Formula, Symmetry, Case, Theory, Volume [Å³/atom], experimental value
Ba₂CdAs₂, Cmc2₁, -, PBE0, 33, "volume 32.18 Å³/atom (150 K, diffraction)"
Zr2TaNbGe2, Immm, -3% biaxial strain in the (001) plane, GGA-PBEsol, 17, -
ZrTiAl₆, P4/mmm, -, r²SCAN, 16, -
PtRhB₂, I4̄m2, at 3 GPa, OFR2, 13, -
La₃GaIn₂, P4/mmm, -, HSE, 30, -
La₃N₂S, C2/m, -, vdW-DF3-opt1, 20, -
MgZnO₂, I4₁/amd, at 7.5 GPa, PET-OMAD-S (machine-learned potential), 9, -
antifluorite Mg₂C, -, -, HISS, 13, -
In3BAl2Sb6, Pmm2, -, HISS, 29, -
GdVO₄, P4/nbm, -1% uniaxial strain along [110], MACE-MPA-0+D3(BJ) (machine-learned potential), 12, unstrained GdVO4 (I41/amd): volume 13.63 Å³/atom (diffraction)
K₂YBiS₄, P2/m, -, PET-OMat-S (machine-learned potential), 27, -
Hf₂Nb₅VS₁₂, P1, -, HSE, 21, -
Au2ZnSnSeTe3, Cm, -, HSE, 30, -
Ta₂CuPdAl₂, C2/m, -, HISS, 15, -
In₃Ga₅Se₅S₃, P3m1, at 1 GPa, r2SCAN+D3(BJ), 24, -
Mg₂Sc₂N₂SO, I4/mmm, -, HISS, 12, -
Mg2GeO4, Fd-3m, -2% biaxial strain in the (001) plane, r²SCAN, 10, unstrained Mg2GeO4 (Fd-3m): volume 10.01 Å³/atom (diffraction)
orthorhombic AgCNS, Pnnm, -1% biaxial strain in the (001) plane, LDA, 18, unstrained AgCNS (Pnnm): volume 20.16 Å³/atom (diffraction)
Nb₂AlN, R3̄m, -, HSE, 14, -
CsRbLiSb, P21/m, -, r²SCAN, 41, -
KHg2InSe4, I222, -, sX-LDA, 29, -
LuTaP₂, P6₃/mmc, -, r²SCAN, 18, -
LaPtGa₃, I4mm, -, r2SCAN+SOC, 20, -
AuGaS₂, I4̄2d, -, optB88-vdW, 22, -
MoPd₂Au₂, P3̄m1, -, HSE, 16, -
RhPtZnCd, Pmmm, -, MS0, 15, -
MgTe, Pmmn, -, LDA, 34, MgTe (P63mc): volume 32.42 Å³/atom (diffraction)
Ba₃Ga₄O₉, R3̄m, -, r2SCAN+rVV10, 13, -
cristobalite-type BAsO₄, -, -, r²SCAN, 11, volume 11.26 Å³/atom (diffraction)
Ge₅SSeTe₃, Cm, +2% biaxial strain in the (001) plane, HSE, 26, -
AgSbO₃, C2/m, -, r²SCAN, 14, "AgSbO3 (Fd-3m): volume 13.44 Å³/atom (298 K, diffraction)"
NaSrAs, F4̄3m, -, PET-OMAD-S (machine-learned potential), 30, NaSrAs (P-62m): volume 27.04 Å³/atom (diffraction)